First-principles data

K₃TaSeTe₃ (space group Cm, No. 8), Cm order with 44% unlike pairs | hybrid DFT (HSE06) | formation energy: -0.98 eV/atom
SbAuF₆ (space group Fm3̄m, No. 225) | DFT (r2SCAN) | electron effective mass: 0.49 m_e
Y₂GaInN₄ (space group Cmmm, No. 65), on the lattice of Y2ScInN4 | DFT (PBEsol) | density of states within about 0.2 eV of the Fermi level: 0.030 states/eV per atom
Ca₃GeO (space group Imma, No. 74), -1% uniaxial strain along [100] | TASK | computed smallest direct gap: 0.865 eV [expt.: unstrained Ca3GeO (Imma): band gap = 0.8 eV (powder, diffuse reflectance)]
MgLa₂MnO₆ (space group R3̄, No. 148) | MACE-MPA-0+D3(BJ) (machine-learned potential) | volume: 11.9 Å³/atom
In₇GaP₅As₃ (space group P3m1, No. 156) | DFT (r2SCAN) | volume: 26.0 Å³/atom
LaCu₂AsP (space group Cmmm, No. 65) | MGGAC | density of states within about 0.4 eV of the Fermi level: 0.355 states/eV per atom
Hf4GaO8 (space group F-43m), -0.5% biaxial strain in the (001) plane | vdW-DF3-opt2 | computed band gap: 0.00 eV
Ga₄Al₃In₃P₄Sb₆ (space group Cm, No. 8) | hybrid DFT (HSE06) | lattice constant a: 34.80 Å | lattice constant b: 4.235 Å | lattice constant c: 7.332 Å | density: 4.803 g/cm³ | mean distance to the nearest neighbour: 2.506 Å | β of the conventional cell: 94.00 °
Gd₂PdAl₄Si₂ (space group I4/mmm, No. 139) | DFT (PBEsol) | volume: 18.6 Å³/atom
HgGa4As4Se (space group R3m), +3.6% uniaxial strain along [1-100] | hybrid DFT (HSE06) | volume: 24.4 Å³/atom
MoTe2 (space group P-6m2), at 2 GPa | DFT (LDA) | electron effective mass: 0.43 m_e
AuSnBi (space group C2, No. 5) | DFT (r2SCAN) | formation energy: 0.03 eV/atom
ScInS₂ (space group P6₃/mmc, No. 194) | DD-r2SCANH+SOC | computed band gap: 1.08 eV
Al4PAsSb2 (space group Cm), +1.5% uniaxial strain along [001] | hybrid DFT (HSE06) | lattice constant a: 13.68 Å | lattice constant b: 4.127 Å | lattice constant c: 7.304 Å | density: 3.738 g/cm³ | mean distance to the nearest neighbour: 2.478 Å | shortest distance from As to its first shell of neighbours: 2.462 Å
Sr2NiTaO6 (space group Fm-3m), no spin | DFT (r2SCAN) | density of states within about 0.4 eV of the Fermi level: 0.297 states/eV per atom | energy relative to the ferromagnetic start: 421.6 meV per Ni atom